DFT results

[r2SCAN+rVV10] ZrAu4 in I4/m: volume = 18 Å³/atom
[HSE06 hybrid DFT] AlSb in P63/mmc, +1% biaxial strain in the (0001) plane: volume = 23 Å³/atom; vs lab value: unstrained AlSb (F-43m): volume = 28.86 Å³/atom (diffraction)
[PET-OMat-S+D3(BJ) (machine-learned potential)] MgZrTiO5 in Cmc21, at 8 GPa: volume = 12 Å³/atom
[r2SCAN meta-GGA] LiYPdSi in F-43m: volume = 17 Å³/atom
[mBEEF] MgNi2Al in P4/mmm: volume = 13 Å³/atom
[r2SCAN meta-GGA] La2PtPdP2 in P-6m2, +2% isotropic strain within the (0001) plane: volume = 22 Å³/atom
[r2SCAN+D4] ordered Cs0.5Li0.5I in P4/nmm: volume = 41 Å³/atom
[r2SCAN meta-GGA] SrMgO2 in I41/amd: volume = 14 Å³/atom
[PET-MAD-S 1.6 (machine-learned potential)] TlGaCl5F in P1: volume = 22 Å³/atom
[SOGGA] AgAsSe in Pnma: volume = 24 Å³/atom
[DFT (PBEsol)] Y2S2Te in Immm: volume = 29 Å³/atom
[DFT-LDA] MgPbSSe in P4/mmm: volume = 23 Å³/atom
[HSE06 hybrid DFT] ZrNbGe in I4/mmm: volume = 18 Å³/atom
[r2SCAN meta-GGA] ordered NbAs0.125P0.875 in Cmm2, +1.6% isotropic strain within the (010) plane: volume = 16 Å³/atom
[PET-OMat-S (machine-learned potential)] ordered Cd0.5Hg0.5S0.5Te0.5 in Pm: volume = 31 Å³/atom
[r2SCAN meta-GGA] wurtzite MgSe, +3.6% isotropic strain within the (11-20) plane: volume = 27 Å³/atom
[PET-OMat-S+D3(BJ) (machine-learned potential)] zinc-blende BeS, uniaxially strained by -2% along [110]: volume = 14 Å³/atom
[DFT (PBEsol)] InNbO4 in Pnc2: volume = 12 Å³/atom; vs lab value: InNbO4 (P2/c): volume = 11.96 Å³/atom (diffraction)
[PET-MAD-S 1.6+D3(BJ) (machine-learned potential)] Cd2Mg3ZnS2Se4 in P1: volume = 25 Å³/atom
[PET-OMat-S (machine-learned potential)] Mg2YAs2 in P-3m1: volume = 23 Å³/atom
[r2SCAN+rVV10] ordered ZnS0.4Se0.2Te0.4 in Cm: volume = 23 Å³/atom
[r2SCAN meta-GGA] Hf4BN3 in Pm-3m: volume = 12 Å³/atom
[DFT (PBEsol)] ordered Rb0.5K1.5S in P-4m2: volume = 34 Å³/atom
[HSE06 hybrid DFT] Pd5GeP in P4/mmm: volume = 15 Å³/atom
[optB86b-vdW] Mg2Al2S3Te2 in P-3m1, -1.6% isotropic strain within the (0001) plane: volume = 23 Å³/atom
[mBEEF] K2NiF4-type Ba2SnO4, uniaxially strained by +0.5% along [001]: volume = 17 Å³/atom; vs lab value: unstrained Ba2SnO4 (I4/mmm): volume = 16.17 Å³/atom (diffraction)
[DFT (PBEsol)] Ti4PAsBiSb in P2/m, +3% isotropic strain within the (001) plane: volume = 19 Å³/atom
[DFT (PBEsol)] Y2RhNi in P4/mmm: volume = 19 Å³/atom
[B3LYP] Cs2Al2As2S in C2/m, at 4 GPa: volume = 28 Å³/atom
[r2SCAN meta-GGA] VSe2 in Pbca: volume = 19 Å³/atom
[rMS-RPBEl] Ru2ZrN in Cmmm: volume = 14 Å³/atom
[mBEEF] CdGa2O4 in P-42m: volume = 14 Å³/atom